First-principles data

formula & space group & case & expt. & theory & remark & result \\
\hline
trigonal ordered Si1.5Ge0.5C & P3m1, No. 156 & at 6 gigapascals & - & GFN1-xTB (tight binding) & - & atomic volume 14.3 Å3/atom \\
tetragonal As2Ga5InN8 & P-42m, No. 111 & - & - & r2SCAN & - & formation energy 0.00 eV per atom \\
Cu2AlGaO4 & P-3m1 & - & - & PBEsol & - & atomic volume 10.4 Å3/atom \\
Ga2Al2AsP3 & Fmm2 & -1% uniaxial strain along [010] & - & PBE+D4 & - & calculated bandgap energy 1.30 eV \\
InGaTeSe & P2/m & +1.6% uniaxial strain along [001] & - & PBEsol & - & electronic density of states near the Fermi level (within about 0.4 eV) 0.371 states/eV per atom \\
rhombohedral ordered TlCl0.5Br0.5 & R-3m, No. 166 & - & - & HSE06@PBE & - & calculated minimum vertical band gap 2.637 eV \\
alpha′-NaO5V2 & - & at 12 gigapascals & - & PBE & - & maximum local spin moment 0.149 Bohr magnetons \\
monoclinic Ge2MoSi2W & Cm, No. 8 & (001)-plane biaxial strain: +2% & - & AM05 & - & atomic volume 14.5 Å3/atom \\
trigonal ordered AlP0.5As0.5 & P3m1, No. 156 & - & - & PBE & - & min. optical phonon freq. at Γ (imag. as negative) 87.58 cm^-1; average ε_∞ 8.813 \\
Sc2InAlO6 & R3 & R3 order with 54% unlike pairs & - & LDA & - & total energy with respect to the R3 configuration with 46% unlike-atom pairs 7.606 meV per atom \\
Mn2NiAuBi2 & R3m & - & - & PET-OMat-S (machine-learned potential) & - & B_0 75 GPa \\
WMo3Te8 & Imm2 & - & - & r²SCAN+rVV10 & doubtful & hole eff. mass (directional harmonic avg.) 1.377 mₑ \\
cubic FeNi & Pm-3m, No. 221 & - & FeNi (alloy, Fm-3m): ordered moment = 2.6 μB (for Fe, neutron diffuse scattering) & PBE & - & electronic density of states near the Fermi level (within about 0.2 eV) 1.599 states/eV per atom; Fermi velocity averaged over the Fermi surface 2.648 10⁵ m/s; spin polarisation near the Fermi level -79.13 %; maximum local spin moment 2.814 Bohr magnetons \\
rhombohedral MgO6Zn5 & R3, No. 146 & (0001)-plane biaxial strain: -2% & - & PBEsol & - & hole eff. mass (directional harmonic avg.) 0.581 mₑ; elastic strain energy 6.602 meV per atom; mean in-plane stress (negative in compression) -4.333 GPa \\
monoclinic Nb2O8TaV & Pm, No. 6 & - & - & PBEsol & - & lattice parameter a 4.788 Å; lattice parameter b 2.957 Å; c-axis length 9.579 Å; ρ 6.682 g/cm³; average nearest-neighbor distance 1.968 Å; β angle of the conventional unit cell 90.40 deg \\
tetragonal Mg5S6Zn & P4/mmm, No. 123 & - & - & PBEsol & - & ρ 3.068 g/cm³; average nearest-neighbor distance 2.553 Å; lattice parameter a 3.644 Å; c-axis length 15.46 Å; average distance from the S site to its 6 nearest neighbors 2.577 Å \\
KBBF (BBe2F2KO3) & R32, No. 155 & (0001)-plane biaxial strain: -0.75% & unstrained BBe2F2KO3 (R32): optical gap = 8.43 eV (UV absorption edge) & PBE0@PBE & - & calculated bandgap energy 8.52 eV \\
γ-CuTi & - & at 4 gigapascals & CuTi (P4/nmm) at ambient pressure: volume = 14.22 Å³/atom (diffraction) & PBE & - & atomic volume 14.1 Å3/atom \\
GeSi3 & R-3m & - & - & GFN1-xTB (tight binding) & - & atomic volume 23.6 Å3/atom \\
trigonal Ga3InSe3Te & P3m1, No. 156 & - & - & r²SCAN+rVV10 & - & average electron effective mass 0.13 mₑ \\
trigonal ordered GaSe0.75S0.25 & P3m1, No. 156 & - & - & PBE+D3(BJ) & - & lattice parameter a 3.740 Å; c-axis length 15.77 Å; ρ 4.761 g/cm³; average nearest-neighbor distance 2.445 Å \\
AlVSe4 & I-4 & +1.2% biaxial strain in the (001) plane & - & PBEsol & - & elastic strain energy 0.447 meV per atom; mean in-plane stress (negative in compression) 0.305 GPa \\
GeBiGaTe4 & P2 & on the lattice of GeBiSbTe4 & - & LDA & - & electronic density of states near the Fermi level (within about 0.4 eV) 0.392 states/eV per atom \\
monoclinic ordered AlAs0.875Sb0.125 & Pm, No. 6 & - & - & PBEsol & - & hole eff. mass (directional harmonic avg.) 0.286 mₑ \\